Computed values

Formula & Space group & Method & Result & experiment \\
\hline
SrNiGe & C2/m & r2SCAN & cell volume per atom 22.6 Å^3/atom & SrNiGe (Pnma): volume = 22.71 Å³/atom (293 K, diffraction) \\
Mn3K2Br8 & C2/m, No. 12 & r²SCAN+U+rVV10 shifted to the HSE06 gap & long-wavelength limit of the optical refractive index n∞ 1.79; high-frequency dielectric constant 3.20; index of refraction at 589 nm 1.83; birefringence in the long-wavelength limit 0.016; birefringence at 589 nm 0.019; Abbe number Vd 31 & - \\